Task: estimate the DFT (r2SCAN) result for La2Mg4RhCu in Amm2.
Answer: cell volume per atom 23.2 Å³ per atom

Q: What does DFT (r2SCAN) give for La6Sn3O2 in I4/mmm?
A: The cell volume per atom is 29.3 Å³ per atom.

Task: estimate the DFT (r2SCAN) result for La2MgIn2 in C2/m, monoclinic.
Answer: cell volume per atom 30.4 Å³ per atom

Q: What does r²SCAN+rVV10 give for RbPaBi2 in R-3m?
A: The cell volume per atom is 39.1 Å³ per atom.

Q: What does DFT (r2SCAN) give for Nb14SnSb in Cmmm?
A: The cell volume per atom is 18.4 Å³ per atom.

Task: estimate the DFT (r2SCAN) result for MgTi5Pd6 in Immm, orthorhombic.
Answer: cell volume per atom 15.5 Å³ per atom

Task: estimate the DFT (r2SCAN) result for Ta4FeGa in P4/mcc, tetragonal.
Answer: cell volume per atom 16.4 Å³ per atom

Q: What does DFT (r2SCAN) give for LaCeGe4 in I-4m2?
A: The cell volume per atom is 23.7 Å³ per atom.

Task: estimate the r²SCAN+rVV10 result for LiSn2IBr4 in C2/m.
Answer: cell volume per atom 29.2 Å³ per atom

Task: estimate the DFT (r2SCAN) result for Cu3GaF8 in C2, monoclinic.
Answer: cell volume per atom 12.9 Å³ per atom

Task: estimate the DFT (r2SCAN) result for Zr2Rh4Ir2B in I4/mmm, tetragonal.
Answer: cell volume per atom 14.4 Å³ per atom

Task: estimate the r²SCAN+rVV10 result for C4H4N2NiO10V4 in Cmcm.
Answer: cell volume per atom 11.0 Å³ per atom
As measured, it has a volume of 11.31 Å³/atom (273 K, diffraction).